Q: What does PET-OMAD-S (machine-learned potential) give for layered hexagonal ScN?
A: The bulk modulus is 163 GPa.
Experiment gives ScN (Fm-3m) a bulk modulus of 221 GPa (powder, synchrotron XRD in a diamond anvil cell to 53.9 GPa).

Task: estimate the MACE-MPA-0 (machine-learned potential) result for RuWTa2 in P4/mmm.
Answer: bulk modulus 285 GPa

Task: estimate the r²SCAN result for CaF2-type Ga2Au (on the lattice of PtGa2).
Answer: bulk modulus 134 GPa

Task: estimate the GGA-PBE result for ZnAlLi2 in F-43m (1 + 1 superlattice).
Answer: bulk modulus 48 GPa

Q: What does GGA-PBEsol give for B1 MgO (+4.5% shear strain between [001] and [110])?
A: The bulk modulus is 158 GPa.
In experiments on unstrained MgO (periclase, Fm-3m), the bulk modulus is 160 GPa (isothermal).

Task: estimate the GGA-PBEsol result for CsCl-type LaCd in Pm-3m.
Answer: bulk modulus 51 GPa

Q: What does GGA-PBEsol give for rock-salt CsF in Fm-3m?
A: The bulk modulus is 26 GPa.
Experimentally, it has a bulk modulus of 23.5 GPa (NaCl structure, 298 K, adiabatic).

Task: estimate the PET-OMAD-S (machine-learned potential) result for CuAu3 in Pm-3m.
Answer: bulk modulus 156 GPa

Q: What does GGA-PBEsol give for ordered PbSe0.5S0.5 in P4/mmm?
A: The bulk modulus is 56 GPa.

Task: estimate the GGA-PBEsol result for cubic HgTe in F-43m.
Answer: bulk modulus 42 GPa
Experimentally, it has a bulk modulus of 42.3 GPa.

Task: estimate the GGA-PBEsol result for CdPb2S2Se in P-3m1.
Answer: bulk modulus 65 GPa

Q: What does GGA-PBEsol give for Ta2HfCN2 in P3m1?
A: The bulk modulus is 321 GPa.